BeCuF4 (P2_1/c, #14) was studied in HSE06 hybrid DFT (remark: doubtful: two programs disagree under PBEsol), where its nearest-neighbor distance averaged over all atoms equals 1.713 Å.
CaTi2Pt2 (I4/mmm, #139) (cell parameters taken from CaZr2Pt2) was studied in HSE06 hybrid DFT, where its lowest optical-branch frequency at the BZ center (negative for an imaginary mode) equals 91.28 cm-1.
Within PET-OMat-S (machine-learned potential), IrPt2Ni (Pmmm, #47) is found to have a formation enthalpy of 0.01 eV/atom.
SrPdSb (P6_3/mmc, #194) was studied in DFT (PBEsol), where its lowest optical-branch frequency at the BZ center (negative for an imaginary mode) equals 53.10 cm-1, its basal-plane ρ_e-ph at 300 K equals 27.61 μΩ cm, its phonon contribution to the c-axis resistivity at 300 K equals 245.4 μΩ cm, its electron-phonon mass enhancement parameter λ equals 0.582 and its electronic MFP λ_e (T = 300 K) equals 4.444 nm.
Within WC, KSnS3 (P-1, #2) is found to have a formation enthalpy of -0.77 eV/atom.
When unstrained CoB (Pnma) is measured, the volume is 7.86 Å³/atom (diffraction). CoB (Pnma, #62) (under biaxial strain of +3% in the (010) plane) was studied in HSE06 hybrid DFT, where its atomic volume equals 7.7 Å^3/atom.
Within r2SCAN meta-GGA, LaNi2Ga2 (I4/mmm, #139) is found to have a ρ of 7.455 g/cc, a nearest-neighbor distance averaged over all atoms of 2.550 Å, a lattice parameter a of 4.224 Å, a cell length c of 9.882 Å and an average Ni-site bond length (4 nearest neighbors) of 2.376 Å.
KSrP (F-43m, #216) was studied in DD-RSH-CAM, where its theoretical E_g (direct) equals 2.620 eV.
Within MACE-MPA-0 (machine-learned potential), LaInS2 (R-3m) (remark: without LO-TO splitting) is found to have a highest phonon wavenumber at q = 0 (without LO–TO splitting) of 232 cm-1.
IrAl3 (P2/c, #13) was studied in LAK (remark: doubtful: it includes the strain energy of another functional's geometry), where its formation enthalpy equals -0.56 eV/atom.
Within DFT (PBEsol), Mg5STe4 (R3m, #160) is found to have a conduction-band effective mass of 0.22 m_e.
Within r2SCAN meta-GGA, Sr2Mo4SiGe3C2 (I4mm, #107) is found to have a ρ of 6.727 g/cc, a nearest-neighbor distance averaged over all atoms of 2.384 Å, a lattice parameter a of 5.965 Å, a cell length c of 11.50 Å, a mean separation ⟨d⟩ between silicon and its 5 closest neighbors of 2.584 Å and a mean separation ⟨d⟩ between germanium and its 5 closest neighbors of 2.642 Å.